Computed values

Crystal  Symmetry  Case  experiment  Functional  Result
Na3SeF  Pm-3m  -  -  r2SCAN meta-GGA  net magnetic moment μ 0.00 μ_B/atom
pyrite-type GeO2  -  -  GeO2 (P42/mnm): volume = 9.20 Å³/atom (diffraction)  r2SCAN meta-GGA  volume 8.6 Å3/atom
K2SnH2S3  Cm  -  -  r2SCAN+rVV10  volume 22.8 Å3/atom
LiBaBiTe  P4/nmm  -  -  r2SCAN+rVV10  mass per unit volume 6.28 g/cc; signed distance to the hull of all other phases (positive above) -6 meV per atom; E_coh per atom 3.51 eV per atom; N(E_F) 0.12 per eV per atom
Li2MoGa4  I4/mmm  -  -  r2SCAN meta-GGA  mass per unit volume 5.86 g/cc; E_coh per atom 3.11 eV per atom; N(E_F) 0.272 per eV per atom
ilmenite-type NaNbO3  -  -  -  r2SCAN meta-GGA  clamped-ion dielectric permittivity ε(∞) 3.74; minimum optical phonon frequency at q = 0 166 cm-1; highest Γ-point phonon frequency including LO–TO splitting 812 cm-1
Li2ZrAs2  P-3m1  -  -  HSE06 hybrid DFT  volume 18.5 Å3/atom
LaAcBr4F2  P-6m2  -  -  r2SCAN+rVV10  mass per unit volume 5.41 g/cc; signed distance to the hull of all other phases (positive above) 21 meV per atom; E_coh per atom 5.06 eV per atom
KNa2BN2  I4/mmm  -  -  r2SCAN meta-GGA  mass per unit volume 2.26 g/cc; signed distance to the hull of all other phases (positive above) -36 meV per atom; E_coh per atom 3.78 eV per atom
Li2BeH4  Pna21  no spin  -  r2SCAN meta-GGA  E_f -0.33 eV per atom
Mn3GaC  Pm-3m  -  -  r2SCAN, from the Fermi surface  average plasma frequency ω_p 2.30 eV
NaGeP  P63mc  -  -  DFT (PBE)  largest principal effective mass of holes 2.38 mₑ; hole density-of-states effective mass 3.50 mₑ; separation ΔE between the top valence band and the next lower band at the hole band edge 1.64 eV; smallest separation ΔE_min to the next band for near-edge hole states 0.51 eV; valence-band complexity factor 20.3
AcAsS  P21/m  element: As  -  r2SCAN+D4 with spin-orbit coupling  principal component of the electric field gradient at the arsenic nucleus -32.27 10²¹ V/m²; As quadrupolar asymmetry parameter η_Q 0.35; nuclear quadrupole coupling constant (NQCC) of ⁷⁵As 242.6 MHz; As-75 NQR line position 123.8 MHz
NaCdSb  Pnma  -  -  r2SCAN+rVV10  DOS effective mass of electrons m_de 0.30 mₑ; electron effective mass in the lightest direction 0.10 mₑ; electron effective mass in the heaviest direction 2.94 mₑ; splitting between the lowest and next conduction bands at the conduction band minimum 0.15 eV; hole density-of-states effective mass 0.81 mₑ; minimum eigenvalue of the hole effective-mass tensor 0.29 mₑ
Li2MgGeO4  Pmn21  -  -  r2SCAN meta-GGA  net magnetic moment μ 0.00 μ_B/atom
CuGa4  P4/mmm  -  -  r2SCAN+rVV10  net magnetic moment μ 0.00 μ_B/atom